Calculated properties

Crystal	Space group	Case	Method	Remark	Result	measured
cupric selenate (CuSeO$_4$)	No. 15	-	PBEsol+U	-	largest atomic spin magnetic moment 0.659 μB	CuSeO4 (Pnma): ordered moment = 0.9 μB (for Cu, give or take 0.1, at 7.2 K, by neutron diffraction, on a powder)
WC-type ZrSe	No. 187	neutral interstitial H atom (H$_{\mathrm{i}}$), calculated in a cell of 54 atoms	LDA	-	density of states within about 0.4 eV of the Fermi energy 0.236 states/eV per atom	-
Zr$_2$Pt$_2$GaBi(110) slab	No. 122	8.9 Å slab	HSE06	-	ionization energy 4.0 eV	-
Nb$_{10}$Ge$_7$(11$\bar{2}$0) slab	No. 162	7.8 Å slab	PBEsol	-	density of states within about 0.2 eV of the Fermi energy 0.619 states/eV per atom	-
barium gold nitride (Ba2AuN2)	P-1	neutral Ba monovacancy, periodic cell with 30 atoms	HSE06	-	density of states within about 0.4 eV of the Fermi energy 0.393 states/eV per atom	-
VNi3Se4	P-43m	Ta substituting for V, 1 in 4	r²SCAN+rVV10	-	density of states within about 0.4 eV of the Fermi energy 0.838 states/eV per atom	-
Na3GaI4	I4/mmm	neutral Na-on-Ga antisite, 32-atom cell, from the pure elements	rVV10	doubtful: it includes the strain energy of another functional's geometry	energy of formation -1.7 eV	-
Ti$_{10}$CuSb$_5$	No. 5	neutral interstitial O atom (O$_{\mathrm{i}}$), 32 atoms per supercell, pure elements as reference	SevenNet-l3i5 (machine-learned potential)	-	energy of formation -3.8 eV	-
ZrPtNi$_4$	No. 216	neutral interstitial N atom (N$_{\mathrm{i}}$), 24 atoms per supercell, pure elements as reference	r2SCAN	-	energy of formation 1.4 eV	-
Zr$_2$FePt$_9$	No. 123	W substituting for Zr (WZr), 1/4 substitution	PBEsol	not the ground state	a 3.949 Å; lattice constant c 11.78 Å; average distance from the impurity site to the 12 nearest atoms 2.770 Å; volume change per atom -0.902 %	-
ordered Si$_{0.5}$Sn$_{0.5}$	No. 156	neutral Si vacancy (VSi) (site 1 of 4), calculated in a cell of 32 atoms	r2SCAN	-	average outward displacement of the defect's nearest neighbors -0.173 Å; largest atomic shift in the host crystal 0.381 Å	-
TiMo11	Cmmm	(010) surface, 19.9 Å film	PBEsol	-	density of states within about 0.2 eV of the Fermi energy 0.665 states/eV per atom	-
ordered Sc$_5$Sb$_{1.5}$As$_{1.5}$	No. 189	neutral Sc-on-Sb antisite (ScSb), 32 atoms per supercell, pure elements as reference	r²SCAN+D3(BJ)+SOC	doubtful: it includes the strain energy of another functional's geometry	energy of formation 3.8 eV	-
CdO	P63/mmc	(0001) surface, 9.5 Å film	HSE06	-	electron affinity 4.3 eV	-
LaCo$_4$B	No. 191	Ni substituting for Co (NiCo) (6-fold site), Ni doping level: 4.17%	r2SCAN	-	density of states within about 0.4 eV of the Fermi energy 0.832 states/eV per atom; spin polarization ratio near the Fermi energy -60.23 %; total magnetic moment per cell 21.9 μB; largest atomic spin magnetic moment 1.906 μB	-
MgY2Sc	P4/mmm	-	HSE12	-	density of states within about 0.2 eV of the Fermi energy 0.783 states/eV per atom; ⟨v$_F$⟩ 3.567 10⁵ m/s	-
gold (Au)	No. 12	(100) face, 8.9 Å slab	PBEsol	-	work function Φ 5.3 eV	Au (Fm-3m): work function = 5.22 eV ((100) face)
RuSnSe	P21/c	-	r2SCAN	-	volume per atom 20 A^3/atom	-
In$_4$GaAl$_2$P$_7$	No. 44	S substituting for P (SP) (site 3 of 7), 1/14 substitution	r2SCAN	-	substitutional energy 0.5 eV	-
InAl2AsSb2	Imm2	-	WC	-	bulk modulus B$_0$ 55 GPa	-
Ca3PdZn8	C2/m	(100) surface, 8.7 Å film	r²SCAN+D3(BJ)-ATM	-	work function Φ 3.5 eV	-
AuInTe2	I-42m	(001) surface, 13.8 Å film	HSE06	-	computed band gap 2.1 eV	-
TaZn3	P63/mmc	Nb substituting for Ta (site 2 of 2), 1 in 12	vdW-DF2	-	density of states within about 0.4 eV of the Fermi energy 0.364 states/eV per atom	-
ordered TaSi$_{0.5}$Ge$_{1.5}$	No. 38	-	LDA	doubtful: it includes the strain energy of another functional's geometry	heat of formation -0.3 eV atom⁻¹	-